{"compound": "K2NiF4-type Rb₂ZnF₄", "method": "r2SCAN+rVV10", "density [g/cm³]": 4.54, "cohesive energy [eV/atom]": 3.89}
{"compound": "PrCrGe₃", "space_group": "P6₃/mmc, #194", "method": "r²SCAN", "density [g/cm³]": 7.00, "energy above competing phases [meV/atom]": 46, "states at Fermi level [per eV per atom]": 0.24}
{"compound": "Ho3ZnN", "space_group": "Pnma", "method": "r²SCAN", "remark": "4f moments left out", "net moment [μB/atom]": 0.00}
{"compound": "Mn3C2", "space_group": "R-3c", "system": "interstitial P", "method": "r²SCAN", "remark": "with one C atom pushed out of its site", "volume that one added P atom takes up [Å³]": 11.9}
{"compound": "Sm₃Au₃Sb₄ (111)", "space_group": "I-43d, #220", "method": "r2SCAN+rVV10", "surface energy [J/m2]": 1.22}
{"compound": "Li2HfTeO6", "space_group": "R3", "method": "G0W0 from r2SCAN", "calculated band gap by G0W0 [eV]": 5.95, "expt.": "band gap 3.98 eV (powder)"}
{"compound": "LaPt₄In₆", "space_group": "I-42m, #121", "method": "r2SCAN+rVV10", "shear modulus [GPa]": 56, "Young's modulus [GPa]": 144}
{"compound": "TaNiP", "space_group": "Pnma", "method": "r²SCAN", "volume [Å³/atom]": 12.7}
{"compound": "K4OI2", "space_group": "I4/mmm", "system": "(001) surface", "method": "r²SCAN", "surface energy [J/m2]": 0.09}
{"compound": "YbAgAl₂ (02-21)", "space_group": "R-3m, #166", "method": "r²SCAN", "adsorption energy of whole CH4 in r2SCAN [eV]": -0.27}
{"compound": "Li₂Si₃O₇", "space_group": "Pbcm, #57", "method": "r2SCAN+rVV10", "bulk modulus [GPa]": 78}
{"compound": "Nb3Co4B7", "space_group": "Cmcm", "method": "r²SCAN", "remark": "the magnetic order is undecided", "largest atomic moment [μB]": 0.45, "magnetisation [T]": 0.12, "size of the spin polarisation at Fermi level [%]": 6, "lead of parallel spins over the best other order [meV per magnetic atom]": 0.0}